Formula & Symmetry & System & Theory & Remark & top zone-centre optical mode [1/cm] & measured \\
\hline
tetragonal Sn$_{2}$GaAuBa & I4mm, No. 107 & - & PET-OMat-S (machine-learned potential) & without LO-TO splitting & 170 & - \\
monoclinic MgSnO$_{3}$ (magnesium metastannate) & P2$_{1}$/m, No. 11 & - & BEEF-vdW & without LO-TO splitting & 677 & - \\
tetragonal WBaSe$_{4}$ & I4$_{1}$/amd, No. 141 & under biaxial strain of +1% in the (001) plane & DFT-PBEsol & without LO-TO splitting & 317 & - \\
trigonal Zr$_{2}$Ta$_{4}$C$_{3}$ & P31m, No. 157 & - & DFT-HSE06 & without LO-TO splitting & 659 & - \\
Ti5Pd & Cmmm & - & DFT-PBEsol & without LO-TO splitting & 274 & - \\
rhombohedral Sc$_{2}$GeS & R$\bar{3}$m, No. 166 & - & PET-OMat-S (machine-learned potential) & without LO-TO splitting & 278 & - \\
trigonal SnAg$_{2}$Au & P3m1, No. 156 & - & DFT-r2SCAN & without LO-TO splitting & 153 & - \\
cubic GaBa$_{2}$SbO$_{6}$ & Fm$\bar{3}$m, No. 225 & - & DFT-r2SCAN & without LO-TO splitting & 729 & - \\
cubic Al$_{2}$PdAg & Fm$\bar{3}$m, No. 225 & - & DFT-PBEsol & without LO-TO splitting & 258 & - \\
monoclinic Zn$_{3}$HgS$_{4}$ & Cm, No. 8 & 1.5 GPa & Stillinger-Weber (force field) & without LO-TO splitting & 470 & - \\
rhombohedral W$_{5}$Ta$_{2}$ & R$\bar{3}$m, No. 166 & - & PET-OMAD-S (machine-learned potential) & without LO-TO splitting & 196 & - \\
SrPtGe2 & R-3m & - & MACE-MPA-0 (machine-learned potential) & without LO-TO splitting & 165 & - \\
tetragonal InTlCuAgTe$_{4}$ & I$\bar{4}$, No. 82 & - & DFT (LDA) & without LO-TO splitting & 183 & - \\
SrBaSi & P42/mmc & - & DFT-PBEsol & without LO-TO splitting & 208 & - \\
LT-PtTiGe & - & under biaxial strain of -0.8% in the (001) plane & DFT-r2SCAN & without LO-TO splitting & 254 & - \\
orthorhombic BaAl$_{2}$O$_{4}$ (barium aluminum oxide) & Ama2, No. 40 & +2% (001) biaxial strain, out-of-plane dimension fixed & DFT-r2SCAN & without LO-TO splitting & 910 & - \\
trigonal In$_{2}$AuPd & P$\bar{3}$m1, No. 164 & - & DFT-r2SCAN & without LO-TO splitting & 191 & - \\
trigonal Ga$_{5}$InAs$_{6}$ & P31m, No. 157 & uniaxially strained by +3% along [11$\bar{2}$0] & DFT-HSE06 & without LO-TO splitting & 265 & - \\
NbPt2 & Immm & on the lattice of NbCo2 & DFT-PBEsol & without LO-TO splitting & 315 & - \\
orthorhombic Pt$_{5}$Mg & Cmmm, No. 65 & under uniaxial strain of +1.5% in the [100] direction, other dimensions fixed & EAM (force field) & without LO-TO splitting & 360 & - \\
Zn2GeTe4 & I-42m & -1.5% uniaxial strain along [100] & DFT-r2SCAN & without LO-TO splitting & 223 & - \\
tetragonal ZnHgMg$_{2}$Te$_{4}$ & P$\bar{4}$m2, No. 115 & - & DFT-r2SCAN & without LO-TO splitting & 288 & - \\
chalcopyrite zinc silicon diphosphide & - & uniaxially strained by -0.8% along [100] & DFT-PBEsol & without LO-TO splitting & 485 & unstrained ZnSiP2 (I-42d): highest zone-centre phonon = 494 cm⁻¹ (optical phonon spectroscopy) \\
Al2Se5 & I4/m & -0.5% biaxial strain in the (001) plane & r²SCAN+D3(BJ)-ATM & without LO-TO splitting & 418 & - \\
trigonal Hg$_{7}$BeSSe$_{7}$ & P3m1, No. 156 & - & DFT-PBEsol & without LO-TO splitting & 504 & - \\
hexagonal Ga$_{2}$Ni$_{4}$HfY & P$\bar{6}$m2, No. 187 & - & DFT-PBEsol & without LO-TO splitting & 254 & - \\
tetragonal PdRuTi$_{4}$ & P4/mmm, No. 123 & under biaxial strain of -2% in the (001) plane & DFT-HSE06 & without LO-TO splitting & 353 & - \\
monoclinic MoGeO$_{2}$ & C2/m, No. 12 & under biaxial strain of -3% in the (010) plane & DFT (LDA) & without LO-TO splitting & 653 & - \\
triclinic In$_{2}$MgSeS$_{2}$Te & P1, No. 1 & - & DFT-r2SCAN & without LO-TO splitting & 325 & - \\
rhombohedral CuIr & R$\bar{3}$m, No. 166 & - & DFT-HSE06 & without LO-TO splitting & 245 & - \\
SnSi4Ge2C & Pm & +1% biaxial strain in the (001) plane & DFT-PBEsol & without LO-TO splitting & 742 & - \\
hexagonal CaBaOS & P6$_{3}$mc, No. 186 & - & PBEsol+U & without LO-TO splitting & 541 & - \\